DFT results

With LDA, we obtain for monoclinic In4AlP4As (space group Cm, no. 8) (remark: doubtful: it includes the strain energy of another functional's geometry) an energy of formation of -0.28 eV/atom.

Calculations on trigonal Pd6SiGe2 (space group P3, no. 143) with MACE-MPA-0 (machine-learned potential) yield an energy of formation of -0.59 eV/atom.

With PET-OMAD-S (machine-learned potential), we obtain for rhombohedral Sn4PbS3Te2 (space group R3m, no. 160) an energy of formation of -0.40 eV/atom.

Calculations on wurtzite magnesium telluride with PBEsol yield an energy of formation of -0.82 eV/atom. Measurements on it find a formation enthalpy of -208 kJ/mol (powder, tabulated experimental enthalpy).

Calculations on orthorhombic indium monosulfide with optB86b-vdW (remark: doubtful: it includes the strain energy of another functional's geometry) yield an energy of formation of -0.63 eV/atom. Experiment gives InS (Pnnm) a formation enthalpy of -33 kcal/mol (298 K).

Calculations on a free-standing 2D crystal of In3GaSeS3 with PET-OMat-S (machine-learned potential) yield an energy of formation of -0.55 eV/atom.

With LDA, we obtain for monoclinic Si3Ge3N8 (space group Pm, no. 6) (remark: doubtful: it includes the strain energy of another functional's geometry) an energy of formation of -1.00 eV/atom.

Calculations on Zr2Ti2VN5 (space group Imm2) with LDA (remark: doubtful: it includes the strain energy of another functional's geometry) yield an energy of formation of -2.02 eV/atom.

Calculations on trigonal Al4Te2SeS (space group P3m1, no. 156) with r2SCAN+rVV10 (remark: doubtful: it includes the strain energy of another functional's geometry) yield an energy of formation of -0.62 eV/atom.

Calculations on trigonal Sn2Si6C7Ge (space group P3m1, no. 156) with PBE (remark: doubtful: it includes the strain energy of another functional's geometry) yield an energy of formation of 0.30 eV/atom.

With rev-vdW-DF2, we obtain for a free-standing 2D crystal of monoclinic WMoO6 (space group Pm, no. 6) (number of layers: 1) an energy of formation of -2.12 eV/atom.

With r2SCAN, we obtain for Ta3CP2 (space group R32) an energy of formation of -0.59 eV/atom.

Calculations on tetragonal ScAlN2 (space group P4/mmm, no. 123) with PET-OMat-S (machine-learned potential) yield an energy of formation of -1.44 eV/atom.

Calculations on orthorhombic HfTiN2Cl2 (space group Pmm2, no. 25) with LDA (remark: doubtful: it includes the strain energy of another functional's geometry) yield an energy of formation of -1.99 eV/atom.

With r2SCAN+rVV10, we obtain for a free-standing 2D crystal of monoclinic As4S3Se3 (space group Cm, no. 8) (number of layers: 1) (remark: doubtful: it includes the strain energy of another functional's geometry) an energy of formation of -0.06 eV/atom.

Calculations on monoclinic Bi4P4TeS5 (space group P2/m, no. 10) with AM05 yield an energy of formation of 0.10 eV/atom.